First-principles data

formula & space group & case & theory & remark & theoretical E$_g$ [eV] & lab value \\
\hline
Sn$_3$PtS$_2$Se$_6$ & - & two-dimensional crystal & DFT-LDA & - & 0.88 & - \\
orthorhombic tridymite (silicon(IV) oxide) & C222$_1$, no. 20 & (110) slab, film thickness 4.4 Å & PBE+D3(BJ) & - & 5.34 & bulk SiO2 (phase not stated): band gap = 9.0 eV (indirect) \\
KO3Br & - & (11-20) film, about 12 Å thick & PBE0@PBE & - & 6.30 & - \\
Cd$_2$HgF$_6$ & Immm, no. 71 & (100) slab, film thickness 7.7 Å & HSE06@PBE & - & 4.13 & - \\
InGaAlAs3 & P3m1 & (11-20) surface, 4.1 Å film & HSE & - & 2.35 & - \\
Ag$_3$In$_2$BiO$_6$ & C2/m, no. 12 & - & HSEsol & - & 2.93 & - \\
CuAlF4 & Cmmm & - & HSE03 & - & 2.78 & - \\
InAlN2 & I-42d & (110) surface, 6.7 Å film & GGA-PBEsol & - & 0.89 & Al0.5In0.5N (alloy, wurtzite, P63mc): optical gap = 2.56 eV (film, sputtered on sapphire, degenerate n-type 10^20-10^21 cm-3, Burstein-Moss shifted) \\
aluminum(III) oxide (Al$_2$O$_3$) & - & thin (0001)-oriented layer, approximately 11 Å thick, with In on the outermost Al sites & GGA-PBE & - & 2.06 & - \\
HfTiV$_2$O$_8$ & Cm, no. 8 & - & PBE+rVV10L & - & 0.00 & - \\
InGa$_3$P$_2$As$_2$ & Cm, no. 8 & - & HSE06@PBE & - & 1.51 & - \\
SnSi$_4$C$_3$Ge$_2$ & P3m1, no. 156 & (11$\bar{2}$0) slab, film thickness 3.5 Å & GGA-PBEsol & - & 0.77 & - \\
orthorhombic barium difluoride & - & - & revPBE & - & 7.17 & BaF2 (cubic fluorite, Fm-3m): band gap = 11.0 eV \\
Rb₂ScInF₆ & Fm3̄m, No. 225 & - & GW (G0W0@PBEsol) & - & 6.35 & - \\
NaCrSe$_2$ & R$\bar{3}$m, no. 166 & (11$\bar{2}$0) slab, film thickness 7.4 Å & DFT-LDA & - & 0.00 & - \\
Li$_2$SiGeTa$_2$O$_{10}$ & C2, no. 5 & - & DFT-LDA & - & 3.73 & - \\
cotunnite-type plumbous fluoride & - & - & GGA-PBEsol & - & 4.15 & PbF2 (phase not stated): band gap = 5.8 eV (300 K) \\
ferroelectric lithium metatantalate & R3c, no. 161 & - & HSE06@PBE & - & 5.65 & band gap = 4.7 eV \\
AgCu & - & thin (001)-oriented layer, approximately 9 Å thick, with In on the outermost Ag sites & DFT-LDA & - & 0.00 & - \\
CoCu & R$\bar{3}$m, no. 166 & (11$\bar{2}$0) slab, film thickness 7.4 Å & GGA-PBE & - & 0.00 & - \\
Hf$_2$Ta$_3$C$_5$ & Immm, no. 71 & (010) slab, film thickness 9.0 Å & WC & - & 0.00 & - \\
CaWO4 & I41/a & (001) surface, 11.5 Å film & GGA-PBEsol & - & 3.82 & - \\
TiSiCO6 & P2 & - & B3LYP & - & 5.67 & - \\
GeSb$_2$Se$_2$Te$_2$ & R$\bar{3}$m, no. 166 & (10$\bar{1}$1) slab, film thickness 11.0 Å & GGA-PBE & doubtful: the gap is so narrow that the bands may be crossed or inverted & 0.10 & - \\
boron monophosphide (BP) & P6$_3$/mmc, no. 194 & - & vdW-DF-C09 & - & 0.00 & BP (phase not stated): band gap = 2.1 eV (approximate value) \\
CuSbPCl & P3m1 & sheet, 1 layer & DFT-LDA & - & 0.70 & - \\
TlAs & F$\bar{4}$3m, no. 216 & (110) slab, film thickness 6.7 Å & GGA-PBEsol & - & 0.26 & - \\
In$_3$Al$_3$As$_5$P & Cm, no. 8 & - & GGA-PBEsol & - & 0.68 & - \\
MnP-type platinum monogermanide & - & (001) slab, film thickness 6.0 Å & DFT-LDA & - & 0.00 & bulk PtGe (B31, Pnma): band gap = 0 eV (a metal, no gap) \\
InGaO$_3$ II & - & (10$\bar{1}$0) slab, film thickness 8.6 Å & HSE06@PBE & - & 2.86 & bulk InGaO3 (β-Ga2O3 type, C2/m): band gap = 3.3 eV (approximate) \\
Pb$_2$SnSe$_3$ & Immm, no. 71 & - & r2SCAN+rVV10 & - & 0.16 & Pb2SnSe3 (alloy, Fm-3m): band gap = 0.1 eV (film, doped, 2 K, infrared Landau-level magneto-spectroscopy) \\
La$_2$CuSi & P4/mmm, no. 123 & - & DFT-LDA & - & 0.00 & - \\